DFT results

C16 Zr$_2$Ni / MS2 / lattice constant a: 6.452 Å / lattice constant c: 5.204 Å [observed: a = 6.477, c = 5.241 Å]
monoclinic ZrO$_2$ (P2$_1$/c) / rev-vdW-DF2 / lattice constant a: 5.150 Å / lattice constant b: 5.244 Å / lattice constant c: 5.319 Å / cell angle β: 99.34 degrees [observed: a = 5.151, b = 5.212, c = 5.317 Å (high-resolution neutron powder diffraction, on the paper's own axes)]
monoclinic W$_{18}$O$_{49}$ / optB88-vdW / lattice constant a: 14.134 Å / lattice constant b: 3.811 Å / lattice constant c: 17.830 Å / cell angle β: 110.57 degrees [observed: a = 18.329, b = 3.784, c = 14.037 Å (polycrystal, powder X-ray diffraction, on the paper's own axes)]
LaVO$_4$ (P2$_1$/c) / optB86b-vdW / lattice constant a: 6.712 Å / lattice constant b: 7.278 Å / lattice constant c: 8.384 Å / cell angle β: 125.79 degrees [observed: b = 7.276, c = 6.724 Å (monoclinic monazite, 300 K, P21/n setting, powder XRD, on the paper's own axes)]
orthorhombic CuGeO$_3$ / HSEsol / lattice constant a: 8.539 Å / lattice constant b: 2.926 Å / lattice constant c: 4.814 Å [observed: a = 8.47 Å (295 K, b of the source's Pbmm setting, on the paper's own axes)]
Ag$_5$SbS$_4$ (Cmc2$_1$) / HSE06 hybrid DFT / lattice constant a: 7.709 Å / lattice constant b: 12.659 Å / lattice constant c: 9.178 Å [observed: a = 7.873, b = 12.467, c = 8.583 Å (diffraction, on the paper's own axes)]
In4Te3 (Pnnm) / rVV10 / lattice constant a: 13.105 Å / lattice constant b: 16.034 Å / lattice constant c: 4.556 Å [observed: a = 12.749 Å (single crystal, single-crystal X-ray diffraction, on the paper's own axes)]
Y$_3$Fe$_5$O$_{12}$ garnet / HSE06 hybrid DFT / lattice constant a: 12.366 Å [observed: a = 12.376 Å]
α-ZrPt / revPBE / lattice constant a: 3.463 Å / lattice constant b: 10.463 Å / lattice constant c: 4.330 Å
rhombohedral B$_4$C (R-3m) / PBE+D3 / lattice constant a: 5.609 Å / lattice constant c: 12.034 Å [observed: a = 5.6, c = 12.12 Å (rhombohedral boron carbide, hexagonal axes, X-ray diffraction)]
Ba2YInSe5 (Cmc21) / B3LYP / lattice constant a: 4.339 Å / lattice constant b: 19.446 Å / lattice constant c: 13.738 Å [observed: a = 4.252, b = 18.74, c = 13.271 Å (153 K, diffraction, on the paper's own axes)]
TmPt3 (Pm-3m) / B3LYP / lattice constant a: 4.126 Å [observed: a = 4.04 Å (diffraction)]
GaBr$_3$ (P2$_1$/c) / RPBE (remark: it relaxed far from the starting structure) / lattice constant a: 10.103 Å / lattice constant b: 7.154 Å / lattice constant c: 13.198 Å / cell angle β: 109.87 degrees
rock-salt EuTe / r2SCAN+rVV10 / lattice constant a: 6.507 Å [observed: a = 6.6 Å (NaCl type, 298 K)]
rock-salt HfN (Fm-3m) / r2SCAN+D4 / lattice constant a: 4.516 Å [observed: a = 4.512 Å (cubic, 298 K, X-ray diffraction)]
orthorhombic GeSe / DFT (PBE) / lattice constant a: 11.157 Å / lattice constant b: 3.876 Å / lattice constant c: 4.555 Å [observed: a = 10.818, b = 3.833, c = 4.388 Å (powder XRD, on the paper's own axes)]